First-principles data

YRh2Ge2 in I4/mmm, (100) face, 8.2 Å slab by rev-vdW-DF2 => E_vac − E_F 4.34 eV
In6Al in C2/m, (110) face, 9.6 Å slab by r²SCAN+D3(BJ)-ATM => E_vac − E_F 4.08 eV
B20 RuSi, (001) face, 7.0 Å slab by PBE => E_vac − E_F 4.61 eV
TaAl in R-3m, (10-10) face, 5.1 Å slab by PBE => E_vac − E_F 4.15 eV
MoRu3 in P63/mmc, (0001) surface, 6.4 Å film by LDA => E_vac − E_F 5.20 eV
ZrSi2-type HfSi2, (001) face, 9.1 Å slab by rev-vdW-DF2 => E_vac − E_F 4.57 eV; vs experiment: HfSi2 (Cmcm): work function 4.51 eV (298 K)
CoSi2, (111)-oriented film, thickness of about 9 Å, with substitution of the outermost Si by Ti by PBE => E_vac − E_F 2.91 eV
Ti2NbAl3 in P-3m1, (10-10) face, 11.7 Å slab by PBE => E_vac − E_F 4.02 eV
PbSnSe2Te in R3m, 2D form, 2L by rVV10 (remark: doubtful) => E_vac − E_F 5.90 eV
alpha-MoB, (110) face, 5.5 Å slab by PBE => E_vac − E_F 4.70 eV
FeSe in P6_3mc, (10-10) face, 10.1 Å slab by PBE (remark: not the ground state) => E_vac − E_F 5.04 eV; vs experiment: FeSe (P4/nmm): work function 5.05 eV (on the (001) face, by laser photoemission, on a cleaved crystal)
HfZrTi2N4 in I4/mmm, (100) face, 11.0 Å slab by PBE => E_vac − E_F 2.25 eV
HfTiN in Cmmm, (010) face, 3.7 Å slab by PBEsol => E_vac − E_F 3.78 eV
V2CAs MAX phase, (11-20) face, 7.7 Å slab by PBEsol => E_vac − E_F 4.47 eV
Li3Ag2 in P4/mmm, (110) face, 8.9 Å slab by PBEsol => E_vac − E_F 3.40 eV
RuB2 in Pmmn, (100) surface, 5.7 Å film by PBE => E_vac − E_F 5.08 eV
W in Im-3m, (111) surface, 12.9 Å film by PBE => E_vac − E_F 4.13 eV; vs experiment: work function 4.3 eV (single crystal, (111) face, thermionic emission)
MnZn in Pm-3m, (110) face, 4.2 Å slab by WC => E_vac − E_F 4.51 eV
PtCu5 in Cmmm, (010) face, 21.5 Å slab by PBEsol => E_vac − E_F 4.68 eV
TiSi in Cmmm, (100) face, 9.1 Å slab by LDA => E_vac − E_F 4.11 eV
YIn3, (111) film, about 11 Å thick, with Pb for the outermost In by HSEsol (remark: doubtful: this k-mesh is coarse for a metal) => E_vac − E_F 3.69 eV
L12 TiPt3 in Pm-3m, (111) surface, 6.8 Å film by r²SCAN => E_vac − E_F 5.23 eV; vs experiment: work function 5.02 eV (single crystal, (111) face, ultraviolet photoelectron spectroscopy)
HfZrCN in R3m, (11-20) surface, 4.9 Å film by PBEsol => E_vac − E_F 3.45 eV
β-SrSi2, (110) face, 14.0 Å slab by PBEsol+D3(BJ) => E_vac − E_F 3.35 eV
Rh3Te4 in C2/m, (001) face, 5.9 Å slab by PBEsol => E_vac − E_F 4.84 eV
PbTe, (001)-oriented film, thickness of about 10 Å, with substitution of the outermost Pb by Cd by LDA => E_vac − E_F 5.46 eV
ScSbTe3, Pb at the Sc position in a sheet, 1 out of 4 by LDA (remark: doubtful) => E_vac − E_F 5.53 eV
LiPt, (11-20)-oriented film, thickness of about 8 Å, with substitution of the outermost Li by In by PBEsol => E_vac − E_F 4.36 eV
T′-La2CuO4 in I4/mmm, (100) surface, 7.9 Å film by PBEsol => E_vac − E_F 4.62 eV
BaPtSb in P-6m2, (11-20) face, 9.1 Å slab by PBE => E_vac − E_F 3.46 eV
AuSn2 in I4/mmm, (001) face, 12.9 Å slab by rev-vdW-DF2 => E_vac − E_F 4.35 eV
hexagonal WSi2 in P6222, (0001) surface, 8.9 Å film by HSE06 => E_vac − E_F 4.29 eV; vs experiment: WSi2 (I4/mmm): work function 4.7 eV (300 K)